crystal; symmetry; case; theory; remark; result; observed
orthorhombic Sn3GeO8; Pmmm; (001) biaxial strain, ε∥ = -1.5%, ε⊥ = 0; DFT-PBEsol; doubtful; strain energy Es 10.41 meV atom⁻¹; -
trigonal MoTaS3Se; P3m1; +0.8% biaxial strain parallel to (0001); rev-vdW-DF2; -; "lattice parameter a 3.305 Å; cell parameter along the c axis 12.35 Å; density ρ 6.423 g/cm3; average distance from each atom to its closest neighbor 2.471 Å; shortest Ta–neighbor distance in the first coordination shell 2.471 Å; longest Ta–neighbour distance in the first coordination sphere 2.474 Å"; -
Lu4Bi3P; Pm-3m; -; revTPSS; -; formation energy -0.88 eV atom⁻¹; -
trigonal HfZr5CN5; P3m1; +1.5% [1-100] uniaxial strain; DFT-PBEsol; -; "average DOS within approximately ±0.4 eV of the Fermi level 0.298 states/eV per atom; strain energy Es 2.909 meV atom⁻¹; uniaxial stress (+ tensile, − compressive) 5.535 GPa"; -
tetragonal ZrHfO4; P-4m2; -; vdW-DF; -; lowest zone-center optical phonon frequency (negative if imaginary) 36.18 cm^-1; -
cubic HfN; F-43m; -; SevenNet-0 (machine-learned potential); -; mean atomic volume 14.8 Å³ per atom; HfN (Fm-3m): volume = 11.53 Å³/atom (diffraction)
cubic CdNi4Ce; F-43m; +1.5% [001] uniaxial strain; PET-OMat-S (machine-learned potential); without LO-TO splitting; maximum zone-center phonon frequency (no LO-TO splitting) 285 cm^-1; -
rhombohedral CrF3; R-3c; in the unit cell of MoF3; DFT-PBE; -; theoretical energy gap 1.36 eV; -